Calculated properties

* (100)-oriented α-PbO2-type germanium dioxide surface, t_film = 8.8 Å: revPBE calculated min. direct gap 1.848 eV; vs experiment: bulk GeO2 (rutile, P42/mnm): band gap = 4.68 eV (10 K, optical absorption)
* (100)-oriented GeSiN2O surface (P21), t_film = 9.7 Å: PBE0@PBE calculated min. direct gap 5.142 eV